| compound | symmetry | system | theory | formation energy [eV/atom] | experiment |
|---|---|---|---|---|---|
| Ag2PbHgTe3S | Cm | - | r2SCAN+rVV10 | -0.10 | - |
| Cu4O(AsO4)2 | No. 14 | - | r²SCAN | -1.00 | - |
| Ti4SnN2 | No. 63 | - | r²SCAN | -1.23 | - |
| LaHf27Zr26N54 | No. 2 | - | r²SCAN | -1.90 | - |
| Rb2CeMnO4 | No. 10 | - | r2SCAN+U | -2.40 | - |
| zinc tin arsenide (ZnSnAs2) | No. 115 | - | r2SCAN+rVV10 | -0.25 | ZnSnAs2 (I-42d): formation enthalpy = -58.6 kJ/mol |
| Ra3Ti2O7 | No. 42 | - | HSE | -3.01 | - |
| ordered Hf0.5Zr4.5In | No. 123 | - | r2SCAN+rVV10 | -0.18 | - |
| PtCdAl2 | No. 63 | - | r²SCAN | -0.56 | - |
| Y2ZrN | No. 71 | - | r²SCAN | -0.92 | - |
| SrAgO2 | No. 12 | - | HSE | -1.43 | - |
| ScNbNi6 | No. 25 | - | r²SCAN | -0.31 | - |
| La5Si3 | C2/m | - | r²SCAN | -0.66 | - |
| AgMg2GaS4 | No. 31 | - | r2SCAN+rVV10 | -1.13 | - |
| Ba2W2N5 | No. 14 | - | HSE06+D3 | -0.70 | - |
| Hf15OsGe16 | No. 8 | without spin polarization | r²SCAN | -0.58 | - |
| SrMg3In2 | No. 191 | - | r2SCAN+rVV10 | -0.25 | - |
| RbAuO2 | No. 63 | - | r²SCAN | -0.89 | - |
| Ba3MoO6 | No. 14 | - | r2SCANh | -2.77 | - |
| tetragonal sodium tantalate | No. 127 | - | r²SCAN | -2.90 | NaTaO3 (orthorhombic perovskite, Pnma): formation enthalpy = -1378 kJ/mol (powder, 298 K, oxide melt solution calorimetry with thermochemical cycle) |
| BaCu3Si2 | No. 12 | - | revTPSS | -0.24 | - |
| Sc10As3Se3 | No. 189 | - | r²SCAN | -1.22 | - |
| UB4 | P4/mbm | - | r2SCAN+rVV10 | -0.55 | formation enthalpy = -245.7 kJ/mol (298 K) |
| ZrNi3Ge2 | No. 12 | - | r²SCAN | -0.55 | - |